Computed values

monoclinic Ga₃BP₄ in Cm
functional: DFT-LDA
average volume per atom: 17.7 Å3/atom

monoclinic InK₂I₅ in C2
functional: GGA-PBEsol
average volume per atom: 47.9 Å3/atom

monoclinic ZnNaSO₄F in C2/c
functional: SevenNet-l3i5 (machine-learned potential)
average volume per atom: 12.2 Å3/atom

orthorhombic CN₆O in Pnma
functional: HSE06+D3(BJ)
average volume per atom: 14.0 Å3/atom
observed: volume 13.58 Å³/atom (150 K, diffraction)

hexagonal CuPdLa₂Ge₂ in P6̄m2, uniaxial [11̄00] strain of +0.8%
functional: HSE
average volume per atom: 22.8 Å3/atom

ScPt2Ni in P4/mmm
functional: optPBE-vdW
average volume per atom: 15.2 Å3/atom

cubic AgTeF₆ in Fm3̄m, (111) plane strained biaxially by +0.8%
functional: MS-B86bl
average volume per atom: 20.9 Å3/atom

Hf3ZrS8 in P2/m
functional: SevenNet-0+D3(BJ) (machine-learned potential)
average volume per atom: 21.7 Å3/atom

MgCdHg2Te4 in I-42m
functional: PET-OMAD-S (machine-learned potential)
average volume per atom: 34.2 Å3/atom

chalcopyrite GaAgSe₂
functional: r²SCAN
average volume per atom: 24.9 Å3/atom
observed: volume 24.26 Å³/atom (diffraction)

orthorhombic Sn₃Rh₂IrMn₃Ti₃ in Imm2
functional: HSE
average volume per atom: 14.7 Å3/atom

trigonal Ga₅InAs₆ in P3m1
functional: r²SCAN
average volume per atom: 23.7 Å3/atom